Calculated properties

monoclinic HfTiN₂ (C2, monoclinic), -1.2% equibiaxial strain in (001) by PBEsol => length of lattice vector a 5.292 Å, unit-cell parameter b 9.166 Å, unit-cell parameter c 5.391 Å, crystal density 10.26 g/cm3, mean nearest-neighbor separation 2.141 Å, minimum distance from Hf to its nearest neighbors 2.167 Å
tetragonal CaTe₃ (P4/mmm, tetragonal) by PBEsol => average volume per atom 31.7 Å^3/atom
cubic Ni₃Pd (Fm-3m, cubic) by PBEsol => net magnetic moment μ 0.55 μB per atom [measured: Ni0.75Pd0.25 (alloy, Fm-3m): saturation moment per atom = 0.59 μB]
rutile TiO₂ (P4₂/mnm, tetragonal) by HSE06 => calculated E_g 3.18 eV [measured: band gap = 3.0 eV (rutile, bulk)]
triclinic SiO₂ (P1, triclinic) by PBE => effective mass of electrons 1.76 m₀ [measured: SiO2 (amorphous): electron mass = 0.5 m_e (film, tunnelling effective mass, thermally grown thin oxide, Fowler-Nordheim tunnelling)]
6H-ZnS by PBE => bulk modulus B_0 69 GPa [measured: ZnS (zincblende, F-43m): bulk modulus = 77.6 GPa]
cubic perovskite MgZrO₃ by PW91 => calculated E_g 0.80 eV
FeCoB (Fmmm) by SCAN => net magnetic moment μ 1.20 μB per atom